Crystal & Space group & System & Method & Remark & Result & lab value \\
\hline
alpha-PbO2 & Pbcn & +1.6% uniaxial strain along [001] & PET-OMAD-S (machine-learned potential) & - & energy relative to the unstrained cell 1.214 meV/atom; uniaxial stress, positive in tension 1.728 GPa & - \\
PF$_3$ & Ama2, #40 & - & GW (G₀W₀@r2SCAN) & - & calculated smallest direct gap 10.58 eV & - \\
C6H10BrNPbS2 & P-1 & - & rVV10 & - & bulk modulus 14 GPa & - \\
LuGa$_2$Al$_2$ & I4/mmm, #139 & +2% equibiaxial strain in (001) & DFT-r2SCAN & - & volume 18.7 Å³ per atom & - \\
CuAg$_5$ & Cmmm, #65 & +3% equibiaxial strain in (001) & DFT-r2SCAN & - & volume 16.5 Å³ per atom & - \\
L12 FePt3 & Pm-3m & at 5 GPa & DFT-r2SCAN & not the ground state & volume 14.4 Å³ per atom & FePt3 (Pm-3m) at ambient pressure: volume 14.42 Å³/atom (diffraction) \\
IrNi$_3$Cu$_2$ & P$\bar{3}$m1, #164 & - & DFT-HSE06 & doubtful & formation energy -0.03 eV per atom & - \\
Nb3Mo2Al & P4/mmm & - & MACE-MPA-0 (machine-learned potential) & - & volume 16.9 Å³ per atom & - \\